{"compound": "Pd at the coincidence interface of Rh(111) with O-terminated α-quartz SiO2(0001)", "system": "one solute atom per 0.81 nm², matched at 13:4 surface cells, rotated by 13.9°, SiO2 strained by -1.5% and -1.5%", "method": "DFT-PBEsol", "remark": "the same calculation in r2SCAN missed its lab check; an idealized interface, with no sites tried inside the SiO2; the fracture surfaces are metastable; the bare oxygen-rich face may have a lower form", "Rice-Wang ΔW_sep per solute, solute retained on the cleaved Rh surface (< 0 embrittling) [eV]": -0.64}
{"compound": "MgO", "space_group": "Fm-3m", "system": "Ti on Mg's site next to interstitial H, charge -1, spin 1, about C3v symmetry, nucleus: Ti with 1 H at 1.69 Å and 6 O at 2.23 to 2.25 Å, part of the defect and with the most spin", "method": "DD-PBE0 on HSE06 geometries", "local spin population from Voronoi analysis [electrons]": 1.647}
{"compound": "reaction Ru(dmpd)2* → Ru(CH3C(CH)CHC(CH2)CH3)(dmpd)* + H* on Ru(10-15) precovered with 1.2 dmpd per nm²", "system": "1.69 nm² cell, dmpd: 2,4-dimethylpentadienyl", "method": "harmonic transition-state theory on optB88-vdW//rev-vdW-DF2", "remark": "the same calculation in rev-vdW-DF2 missed its lab check on clean surfaces' barriers; may be too fast, as any rise to the separated fragments isn't counted", "log10 of the reactive uptake coefficient at 300 °C, excluding site blocking by the layer": 0.0}
{"compound": "orthorhombic (Pca2_1) HfO2(001) ferroelectric capacitor with Ti-terminated TiN(111) electrodes at zero bias", "system": "8 cation planes thick, rock-salt TiN strained to fit the film, abrupt single-domain model, polarization counted from cubic fluorite, with 1/2 O removed and 1/2 F added for each outermost cation at its top interface, polarized away from the top interface, at the interface that the polarization points away from", "method": "r2SCAN+rVV10", "remark": "not checked against measurements", "interfacial F–Ti contact density (F in the film, Ti in the electrode) [per nm²]": 5.1, "shortest distance from a film fluorine atom to an electrode titanium atom [Å]": 2.01, "mean interfacial bond length between film F and electrode Ti [Å]": 2.14, "interfacial O–Ti contact density (O in the film, Ti in the electrode) [per nm²]": 10.2, "shortest distance from a film oxygen atom to an electrode titanium atom [Å]": 2.04, "mean interfacial bond length between film O and electrode Ti [Å]": 2.10}
{"compound": "excess boron atom in a-Ti37Al27C36", "system": "in one cell, at the highest saddle of the easiest endless path, with nearby atoms Al 2.01, Al 2.03, Al 2.20, Al 2.29, Ti 2.29 Å away, without zero-point energy", "method": "RPBE on rescaled r2SCAN geometries", "remark": "not checked against measurements; a most stable site has a host atom moved to another place, and a lower one may have been missed; for H in metallic glasses such barriers are mostly above the measured ones; a learned potential made the glass", "activation energy for diffusion [eV]": 2.39}
{"compound": "rutile titanium dioxide", "system": "molybdenum substituting for titanium, charge -1, spin 3/2, about D2h symmetry, nucleus: O with 3 Ti at 1.93 to 2.02 Å, 3.48 Å from the atom with the most spin, mean of 4 alike", "method": "r2SCAN on HSE06 geometries", "local spin population from Voronoi analysis [electrons]": 0.000}
{"compound": "oxygen-vacancy–hydrogen complex near the interface of an amorphous HfO2 film on amorphous SiO2", "system": "5.5 Å into the a-SiO2 from interface 1", "method": "DFT-HSE06", "remark": "one site in one model; the passivant doesn't stay bonded at the defect", "net spin moment of the cell at charge +2 [μ_B]": 1, "shortest bond distance from the H atom, to a neighbouring O, charge state +2 [Å]": 1.000, "IAO charge on the hydrogen atom (q = +2) [e]": 0.42, "maximum on-site spin moment from Hirshfeld partitioning, on Si, charge state +2 [μ_B]": 0.62}
{"compound": "Ti3SiC2", "space_group": "P63/mmc", "experimental value": "a = 3.074, c = 17.68 Å (diffraction)", "method": "DFT-r2SCAN", "lattice parameter a [Å]": 3.070, "c-axis length [Å]": 17.682}
{"compound": "3C-silicon carbide", "system": "gallium substituting for carbon, defect charge +1, spin magnetic moment 2 μB", "method": "PBEsol (partly with r2SCAN force constants) + T-matrix", "remark": "not checked against measurements; the defect's scattering is probably a little low; a charged defect's resonance can depend on the cell's size; leaves out scattering by the defect's spin or reorientation; rough, as its electronic state depends on the k-points; sensitive to a small gap between the defect's levels", "lowest resonant phonon-scattering frequency, sharp or broad, from the scattering phase shifts [THz]": 3.8}
{"compound": "clean rhenium (0001) surface", "system": "ordered monolayer of the phosphonic acid C4H11O3P (R-PO(OH)2 → RPO3H* + ½ H2, R = butyl), coverage 4.36 molecules nm⁻², 2 per surface cell", "method": "rev-vdW-DF2", "remark": "not checked against measurements", "per-molecule reaction energy ΔEr (from the uncoated surface and gaseous reactant, ΔEr < 0 favorable) [eV]": -2.53, "reaction energy per unit area relative to the uncoated surface and gas-phase molecules (negative = favorable) [eV/nm²]": -11.0, "work function of the unfunctionalized surface [eV]": 5.28}
{"compound": "amorphous W4N with one W atom replaced by Nb", "system": "mean value over the sites sampled", "method": "PBEsol on r2SCAN geometries", "remark": "not checked against measurements; a learned potential made the glass", "E_f of the substitutional defect relative to bulk Nb and bulk W [eV]": -0.30}
{"compound": "wurtzite-structure AlN containing 8.33 at.% magnesium and 8.33 at.% hafnium relative to total cations", "system": "uniform switching path through layered-hexagonal, (0001) film, ε_biax = -3%, one quasirandom Al40Mg4Hf4N48 cell", "method": "DFT (LDA)", "remark": "not checked against measurements", "switching barrier Eb [meV per formula unit]": 539.7, "ΔE(reversed − initial), same dopant site occupancy [meV per formula unit]": 6.7, "½ΔP on switching, c-axis component [μC/cm2]": 142.4}
{"compound": "clean platinum (111) surface", "system": "ordered monolayer of the phosphonic acid C6H2F5O3P (R-PO(OH)2 → RPO3H* + ½ H2, R = pentafluorophenyl), coverage 4.28 molecules nm⁻², 2 per surface cell", "method": "BEEF-vdW on rev-vdW-DF2 geometries", "remark": "this kind of calculation missed its lab check; such changes were mostly too negative", "WF shift vs. uncoated substrate [eV]": -0.20}
{"compound": "wurtzite aluminum nitride", "system": "sodium substituting for aluminum, net magnetization 3 μB (q = +1), 2 μB (q = 0)", "method": "DFT-HSE06", "remark": "the spin is unsure", "generalised configuration coordinate offset ΔQ between the +1 and 0 charge states [amu^½ Å]": 1.20, "largest atomic displacement between the +1 and 0 charge states [Å]": 0.10}
{"compound": "Al2SbAs", "space_group": "P-4m2, no. 115", "system": "ruthenium substituting for aluminum, alloy with an ordered atomic arrangement", "method": "r2SCAN+rVV10", "remark": "this charge state isn't settled", "Bader charge on Ru for defect charge state q = -1 [e]": -0.13}
{"compound": "LaF3(0001)", "system": "reaction La(tfac)3* → La vacancy + La(tfac)3(g) (tfac = trifluoroacetylacetonate) at a top La atom (originally bonded to 9 F), 1.33 nm² cell", "method": "rev-vdW-DF2//r2SCAN+rVV10", "remark": "not checked against measurements; a state may be metastable", "etch product desorption energy [eV]": 3.98}
{"compound": "H at the Σ5 (001) twist GB in fcc Cu", "system": "areal solute density 1/0.64 nm⁻²", "method": "RPBE", "remark": "the same calculation in r2SCAN missed its lab check", "segregation energy at the most stable site, relative to an interstitial site in bulk Cu (negative = favorable segregation) [eV]": -0.15}
{"compound": "interstitial H near the interface of SiO2 on Si0.75Ge0.25(110) strained to Si", "system": "depth 9.4 Å in Si0.75Ge0.25 from interface 2, 1 Ge + 1 Si neighbours for q = +1, 1 Si for q = -1", "method": "DFT-r2SCAN", "remark": "one site in one model; shallow levels aren't counted; includes a wider rearrangement of the stack; its depth differs with its charge", "lowest-energy charge state with the Fermi level at the Si0.75Ge0.25 valence band edge [e]": 1, "most stable defect charge when the Fermi energy is at the bottom of the Si0.75Ge0.25 conduction band [e]": -1}
{"compound": "the first intermediate in the aqueous cleavage of the Ge-O bond of Ge(OH)3-OSiH3 (a cluster model of SiGe's oxide) by HF", "system": "1 further explicit water, etchant at 1 mol/L, associative path; at this point: adduct", "method": "B3LYP-D4/C-PCM", "remark": "a structure keeps a stray imaginary mode", "Ge–O_LG distance (LG: leaving group) [Å]": 1.780, "d(Ge–F) of the new bond [Å]": 1.842, "angle of the new bond relative to the bond to the leaving group [degrees]": 94}
{"compound": "Ge4SeS3", "space_group": "P-1, no. 2", "system": "boron substituting for selenium, alloy with an ordered atomic arrangement", "method": "DFT-HSE06", "remark": "this charge state isn't settled", "B–S nearest-neighbour bond length for charge +1 [Å]": 1.83, "distance of the B atom from the lattice site, charge +1 [Å]": 2.14, "B–Ge nearest-neighbour bond length for charge -3 [Å]": 2.10, "distance of the B atom from the lattice site, charge -3 [Å]": 0.19}
{"compound": "oxygen vacancy near the interface of germanium (001) with HfO2", "system": "1.1 Å into the amorphous HfO2 from interface 2, the lower (001) face of Ge against HfO2, at a site bonded to 1 Ge + 1 Hf", "method": "DFT-HSE06", "remark": "one site in one model", "net spin moment of the cell at charge -2 [μ_B]": 0.00, "minimum Ge-Hf distance across the vacancy (q = -2) [Å]": 3.31}
{"compound": "oxygen interstitial close to the amorphous HfO2/amorphous InGaZnO4 interface", "system": "site 1.6 Å into a-InGaZnO4 as measured from interface 1, bonding partners 1 In + 1 O + 1 Zn and 1 Hf + 1 In + 1 Zn in charge states 0 and -2, respectively", "method": "TASK", "remark": "one site in one model; includes a wider rearrangement of the stack; not converged with the cell's size; the same calculation in HSE06 missed its lab check", "Hubbard U of the defect level, U_eff, with q = -1 as the middle charge state [eV]": -0.78}
{"compound": "adsorbed CH3I on the Al/Cu-terminated (001) facet of the η2 phase of CuAl (lattice parameters a > c > b)", "method": "rev-vdW-DF2", "adsorption zero-point energy difference, adsorbed minus free state [eV]": 0.01, "sum of net atomic Bader charges over the adsorbate [e]": -0.10, "work function change upon adsorption at one adsorbate per 1.23 nm² [eV]": -0.53, "top harmonic vibrational frequency of the adsorbed species [cm^-1]": 3108}
{"compound": "MoBr4 + CH4 → MoH(CH3)Br4 (gas phase, oxidative addition)", "method": "CCSD(T)//ωB97X-D3(BJ)", "remark": "the same calculation in ωB97M-V missed its lab check on transition metals' reaction enthalpies", "heat of reaction ΔH at 298 K [kJ mol⁻¹]": 188.3}